Calculated properties

| Formula | Space group | Case | Method | Remark | Result | experiment |
|---|---|---|---|---|---|---|
| RbSbTe2 | R3m | - | PET-MAD-S 1.6 (machine-learned potential) | - | incompressibility 25 GPa | - |
| LiI (lithium iodide) | P-3m1 | uniaxial strain ε = -0.5% along [1-100] | rev-vdW-DF2 | without LO-TO splitting | top zone-centre optical mode 298 cm-1 | LiI (Fm-3m): highest zone-centre phonon 144 cm⁻¹ (film, far-infrared transmission) |
| ordered Sr0.75Ca0.25O | Cmmm | - | r2SCAN | - | reciprocal of the direction-averaged inverse hole effective mass 0.906 mₑ | - |
| ordered Ag2ZnIn0.5Ga0.5 | Cmmm | uniaxial strain ε = +1.5% along [001] | PBEsol | - | mean atomic volume 16.6 A^3/atom | - |
| CaHgBr2 | R-3m | - | r2SCANh | - | calculated lowest direct band-gap energy E_dir 4.379 eV | - |
| TlSe-type In0.5Ga0.5Te | - | (110) in-plane biaxial strain of -1% | PET-MAD-S 1.6 (machine-learned potential) | - | lowest zone-centre optic mode frequency (negative when imaginary) -30.51 cm-1 | - |
| SrNiSO6 | P312 | - | PBEsol | - | elastic constant C13 67.81 GPa; elastic constant C33 171.7 GPa; elastic constant C44 50.27 GPa; polycrystalline Poisson's ratio ν (Hill average) 0.288; longitudinal sound velocity vl (polycrystalline) 6.901 km/s; transverse sound velocity vt of the polycrystalline aggregate 3.765 km/s | - |
| ordered Ta0.5Nb0.5PtPd4 | C2/m | uniaxial strain ε = +3% along [100] | PBEsol | - | mean density of states in a window of roughly ±0.4 eV centred on EF 0.645 states/eV per atom; strain energy Es 7.296 meV/atom; tension-positive uniaxial stress 5.353 GPa | - |
| InGa2As2Sb | Cm | - | SevenNet-l3i5 (machine-learned potential) | - | mean atomic volume 27.6 A^3/atom | - |
| Ca4AsSbO | I4mm | - | v2-sregTM | - | calculated lowest direct band-gap energy E_dir 1.487 eV | - |
| Cd2PbS2Te | Imm2 | - | HSE06 | - | mean atomic volume 30.7 A^3/atom | - |
| ordered Ta0.5Nb0.5Pd | P4/mmm | - | r2SCAN | - | mean atomic volume 16.1 A^3/atom | - |